Calculated properties

HSE06@PBE predicts that monoclinic hafnium oxide in P2<sub>1</sub>/c has a calculated bandgap of 5.83 eV. Experiment gives it a band gap of 5.8 eV (monoclinic).

DFT (PBEsol) predicts that yttrium orthoaluminate (YAlO<sub>3</sub>) in R-3c (input structure in space group R-3c) has a calculated bandgap of 5.08 eV.

HSE06@PBE gives PtSn<sub>3</sub>Se<sub>8</sub> in C2/m (under biaxial strain of +1% in the (001) plane) a calculated bandgap of 0.94 eV.

HSE06@PBE predicts that Ge4SSe3 in Pm (+1% biaxial strain in the (001) plane, other dimensions held) has a calculated bandgap of 1.52 eV. In the lab, GeS0.25Se0.75 (alloy, Pnma) shows a band gap of 1.27 eV (nanostructure, diffuse reflectance).

DFT (PBEsol) predicts that gamma-In2Se3 in P61 has a calculated bandgap of 1.00 eV. Experiment gives it a band gap of 2.0 eV (γ, approximate).

SCAN gives orthorhombic gadolinium scandate a calculated bandgap of 4.37 eV.

DFT (PBE) predicts that FeMoTi<sub>2</sub> in P2/m has a calculated bandgap of 0.00 eV.

GW (G0W0@PBE) gives cubic barium titanate in Pm-3m a calculated bandgap of 3.00 eV. Measurements on BaTiO3 (Pm-3m) find a band gap of 3.41 eV (thermal gap from high-temperature equilibrium conductivity (above 600 C), conductivity minimum vs PO2).